Calculated properties

According to PBE, TaW2Mo2 (space group I4/mmm) has a heat of formation of -0.08 eV per atom. According to rev-vdW-DF2, an Ag substitutional on Cd in β-H2CdO2 (biaxially strained by +1% in the ordered crystal's own (0001) plane, 1 out of 6) has a total spin moment per cell of 0.999 Bohr magnetons and a maximum spin magnetic moment on a single atom of 0.436 Bohr magnetons. At the rigid-ion Morse (force field) level, MnCoSn2O6 (space group R3) (remark: not the ground state) shows a Hill-averaged shear modulus GH of 92.73 GPa, a modulus of elasticity (Hill average) of 235.5 GPa, a highest phonon frequency at q = 0 for the cell used in the calculation of 794.2 cm^-1, a ΔE_mix vs. R3c MnSnO3 and R3c CoSnO3 of 3.643 meV/atom, a VRH Poisson's ratio of 0.270 and a longitudinal sound speed in the polycrystalline material of 6.756 km s⁻¹. According to HSE06@PBE, alpha-lithium iodate has a calculated max. energy gap near EF of 4.627 eV and a calculated E_LUMO − E_HOMO of 4.627 eV. In experiments on it, the band gap is 4.37 eV (room-temperature experimental gap). According to r2SCAN, Mg3Sb2 (space group P-3m1) has an a of 4.568 Å and a unit-cell edge length c of 7.243 Å. Measurements on Mg3Sb2 (P-3m1) find a = 4.568, c = 7.229 Å (α). According to PBEsol, a vanadium substitutional on Sn in SnGeO4 (space group P-421m) (25% V doping) has a total spin moment per cell of 1 Bohr magnetons and a maximum spin magnetic moment on a single atom of 0.949 Bohr magnetons. According to MACE-MPA-0 (machine-learned potential), alpha-magnesium has an average volume per atom of 22.8 A^3/atom. In experiments on it, the volume is 23.24 Å³/atom (diffraction). At the PBEsol level, a Si substitutional on As in Ga2NAs (space group R3m) (1 out of 7) shows a density of states within about 0.4 eV of the Fermi energy of 0.164 states/eV per atom. According to r2SCAN, the (11-20) surface of HfWC (space group P3m1) (4.6 Å thick film) has a surface energy γ of 3.06 J m⁻². According to PBE, the (11-20) surface of scandium aluminate (ScAlO3) (space group R3c) (7.7 Å thick film) has a calculated VBM–CBM gap of 3.73 eV. At the BLYP level, the (010) surface of SiGe (space group Cm) (6.0 Å film, hydrogen-capped) shows an ionization potential (IP) of 4.59 eV. According to PBE, the (100) surface of Sc2InN3 (space group C2/m) (20.4 Å thick film) (remark: doubtful: it includes the strain energy of another functional's geometry) has a surface energy γ of 0.87 J m⁻². At the SevenNet-0 (machine-learned potential) level, the (110) surface of B2 ruthenium monosilicide (16.5 Å thick film) shows a surface energy γ of 0.66 J m⁻². According to PBEsol, a N substitutional on C (next to 6 Nb) in ZrNb3C4 (space group R-3m) (1 out of 16) has a density of states within about 0.4 eV of the Fermi energy of 0.312 states/eV per atom. According to PBEsol, Pd2GaSb (space group Pmn21) has a density of states within about 0.2 eV of the Fermi energy of 0.259 states/eV per atom. According to PBEsol, La2B4O8BrCl (space group P1) has an average volume per atom of 13.6 A^3/atom.